compound  space group  case  measured  functional  remark  result
VCuAl  -  (001)-oriented film, t ≈ 8 Å, outermost Cu atoms replaced with Au  -  hybrid DFT (HSE06)  -  work function 4.97 eV
TiP2O6F2  P-3  sheet, 2 layers  -  DFT (r2SCAN)  -  EA 5.13 eV
Cr2NiB2 (100)  Immm  10.6 Å thick layer  -  DFT-PBEsol  -  N(E) within ~0.2 eV of E_F 0.743 states/eV per atom
K2BaBiH  P2/m  Cs substituting for Ba, 1 in 6  -  hybrid DFT (HSE06)  doubtful: it includes the strain energy of another functional's geometry  substitutional energy 1.54 eV
ZrTiSe3Te  P3m1  -  -  r2SCAN+D3(BJ)  doubtful  N(E) within ~0.4 eV of E_F 0.245 states/eV per atom
post-perovskite MgGeO3  Cmcm  ruthenium incorporated on the germanium sublattice (RuGe), on 1 of 6 sublattice sites  -  DFT (r2SCAN)  -  net magnetic moment of the simulation cell (spin only) 2 μB
Sr4TaNb3O14  Amm2  -  -  DFT (r2SCAN)  -  average electron effective mass 0.71 m₀
TlHfSe2Cl  P21/m  (100) surface, 8.2 Å film  -  WC  doubtful: it includes the strain energy of another functional's geometry  surface energy per unit area 0.13 J/m^2
ScIn2N3 (10-10)  P-3m1  11.3 Å thick layer  -  DFT (r2SCAN)  -  mean NN distance 2.187 angstrom; z_max − z_min of the slab's atomic positions 10.04 angstrom; minimum atomic pair distance r_min 2.006 angstrom
HoNi2B2C  I4/mmm  -  -  PBEsol+SOC  -  N(E) within ~0.2 eV of E_F 0.989 states/eV per atom; largest local spin magnetic moment μ_spin 3.502 μB; max. abs. orbital moment on a single atom 3.717 μB
Ti7Nb3Ga3Sb3  P-62m  aluminum incorporated on the antimony sublattice (AlSb), on 1 of 6 sublattice sites  -  hybrid DFT (HSE06)  doubtful: it includes the strain energy of another functional's geometry  substitutional energy 0.40 eV
tetradymite-type Bi2Se2Te  -  tantalum incorporated on the bismuth sublattice (TaBi), on 1 of 14 sublattice sites  undoped Bi2Se2Te (alloy, R-3m): band gap = 0.25 eV (ARPES at 10-80 K)  hybrid DFT (HSE06)  -  computed largest gap near E_F 1.328 eV
RhAl6Ge2 (10-10)  P-62m  11.6 Å thick layer  -  DFT-PBEsol  -  surface energy per unit area 0.92 J/m^2
PbCdSn2Te4  P2/m  antimony incorporated on the lead sublattice (SbPb), on 1 of 4 sublattice sites  -  hybrid DFT (HSE06)  -  computed energy of the lowest unoccupied state relative to the highest occupied state 0.000 eV
Ga2Al2N3P  Cmm2  -  -  GW (G0W0 from r2SCAN)  -  computed E_gap 1.12 eV
In5NAs3Sb  R3m  -  -  DFT (r2SCAN)  -  volume 27.0 Å^3/atom